According to PBEsol, WRuNiSi3 (R3m) has a volume per atom of 15 Å³ per atom.

According to PBEsol, EuNiSn3 (I4mm) has a volume per atom of 23 Å³ per atom.

At the r2SCAN level, Cd1 Mn1 Nb1 O6 Zn1 (P1) (spins alternating (100) planes) shows a volume per atom of 11 Å³ per atom.

According to r2SCAN, Ir1 Ti4 Zr1 (C2/m) (+2.25% biaxial strain in the (001) plane) has a volume per atom of 18 Å³ per atom.

At the SevenNet-l3i5 (machine-learned potential) level, SnGeP2 (I-42d) (remark: doubtful: it relaxed to a cell whose proportions differ from the given one's by over 8%) shows a volume per atom of 25 Å³ per atom.

At the Stillinger-Weber (force field) level, ordered Hg0.6Zn0.4S (R3m) (+1% biaxial strain in the (11-20) plane) shows a volume per atom of 23 Å³ per atom.

According to HISS, Hf3Ta4N7 (C2/m) has a volume per atom of 11 Å³ per atom.

Measurements on unstrained Cu2CdGeS4 (Pmn21) find a volume of 19.85 Å³/atom (diffraction). At the r2SCAN level, wurtzite-stannite Cu2CdGeS4 (+0.8% uniaxial strain along [001]) shows a volume per atom of 20 Å³ per atom.

In the lab, C5H11NO2 (P21/c) at ambient pressure shows a volume of 8.79 Å³/atom (100 K, diffraction). At the rVV10 level, C5H11NO2 (P21/c) (at 6 GPa) shows a volume per atom of 7 Å³ per atom.

At the PET-MAD-S 1.6 (machine-learned potential) level, Cu2 Si1 Te4 Zn1 (Fmm2) shows a volume per atom of 27 Å³ per atom.

According to r2SCAN, I4 Pb1 Rb2 (C2/m) has a volume per atom of 46 Å³ per atom.

At the r2SCAN level, Nb1 O6 Ti2 (P42/mnm) shows a volume per atom of 11 Å³ per atom.

At the r2SCAN level, Al1 In5 P7 Sb1 (R3m) shows a volume per atom of 26 Å³ per atom.

At the r2SCAN level, In2 Rh1 (Fm-3m) shows a volume per atom of 21 Å³ per atom.

According to r2SCAN+rVV10, C3 Zr2 (Cmcm) has a volume per atom of 12 Å³ per atom.

According to r2SCAN+D3(BJ), CH4Sb2Te (P21212) (at 0.5 GPa) has a volume per atom of 24 Å³ per atom.

At the HSE06 level, ZnIn3AsTe4 (P1) (P1 order with 39% unlike pairs) shows a volume per atom of 33 Å³ per atom.

At the MACE-MPA-0 (machine-learned potential) level, Ag3 Au3 In2 (C2) (+1% biaxial strain in the (001) plane) shows a volume per atom of 19 Å³ per atom.

According to HISS, NiAgPd2In2 (P3m1) (-1% biaxial strain in the (11-20) plane) has a volume per atom of 16 Å³ per atom.

According to PBEsol, Bi1 La1 Sb1 Y1 (R3m) (+1% uniaxial strain along [11-20]) has a volume per atom of 32 Å³ per atom.

At the PET-OMat-S (machine-learned potential) level, Ag1 Ba2 O4 Y1 (P4/mmm) shows a volume per atom of 21 Å³ per atom.

According to r2SCAN+rVV10, CH4As2O (P-421m) (at 3 GPa) has a volume per atom of 13 Å³ per atom.

According to r2SCAN, Bi6 O8 S1 (R-3) has a volume per atom of 18 Å³ per atom.

According to rVV10, CSe2 (Cmce) (at 6 GPa) has a volume per atom of 21 Å³ per atom.